RbK3Cd2Sn2 in Pm, neutral Cd-on-K antisite (site 2 of 3), 32-atom cell by HSE06 => theoretical energy separation between the highest filled and lowest empty states 0.000 eV
Cu2CdSiS3Se in Cm, monoclinic, (010) facet, 15.5 Å film by LDA (remark: doubtful: it includes the strain energy of another functional's geometry) => E_surf 0.82 J/m^2
V5WRu4 in P4/mmm, tetragonal by BEEF-vdW => electronic density of states near the Fermi level (within about 0.2 eV) 1.253 states/eV per atom
Cu2SnSSe2 in Cm, monoclinic, As substituting for S, 1 in 6 by HSE06 => theoretical largest eigenvalue gap in the neighborhood of the Fermi level 0.280 eV, theoretical energy separation between the highest filled and lowest empty states 0.000 eV
Bi4Si3O12 in I-43d, cubic, Li substituting for Bi, 1 in 8 by HSE06 => theoretical largest eigenvalue gap in the neighborhood of the Fermi level 2.825 eV, theoretical energy separation between the highest filled and lowest empty states 2.034 eV; vs measured: undoped Bi4Si3O12 (I-43d): optical gap = 4.35 eV (single crystal, transmission cut-off wavelength)
Ba2CuZnO4 in P4/mmm, tetragonal, neutral H interstitial, 32-atom cell by vdW-DF2 => electronic density of states near the Fermi level (within about 0.4 eV) 0.322 states/eV per atom
Cd3Zn2Se2Te3 in Imm2, orthorhombic, (100) facet, 8.7 Å film by MS-B86bl => CBM depth below vacuum 3.68 eV
BaPt4Al4 in I4/m, tetragonal by r2SCAN+SOC => average volume per atom 19.7 A^3/atom
HfPt8 in I4/mmm, tetragonal, (100) facet, 12.6 Å film by HSE06 => electronic density of states near the Fermi level (within about 0.2 eV) 0.765 states/eV per atom
Cu2SnBi in P-3m1, trigonal, (10-10) facet, 7.3 Å film by SOGGA (remark: doubtful: it includes the strain energy of another functional's geometry) => E_surf 0.76 J/m^2
Ir3Cu2 in R-3m, rhombohedral, (0001) facet, 10.7 Å film by r2SCAN+SOC (remark: doubtful: it includes the strain energy of another functional's geometry) => E_surf 2.22 J/m^2
BaAlSnH in P3m1, trigonal by vdW-DF-C09 => theoretical energy gap 0.72 eV
VS in P-6m2, (11-20) surface, 9.3 Å film by LDA => net spin moment 0.30 μ_B/atom
ZrTa2NbN4 in P4mm by r²SCAN => electronic density of states near the Fermi level (within about 0.4 eV) 0.380 states/eV per atom
Cd6Se5Te in Pmm2, neutral Te-on-Se antisite (site 2 of 3), 24-atom cell, from the pure elements by HSE06 (remark: doubtful: it includes the strain energy of another functional's geometry) => formation energy E_f 0.47 eV
PdGeBi in C2/m, monoclinic by PBEsol => electronic density of states near the Fermi level (within about 0.2 eV) 0.347 states/eV per atom, G_VRH 23.58 GPa, modulus of elasticity (Hill average) 64.91 GPa, ν_VRH 0.376, longitudinal sound velocity v_l (polycrystalline) 3.478 km/s, polycrystalline transverse sound velocity 1.548 km/s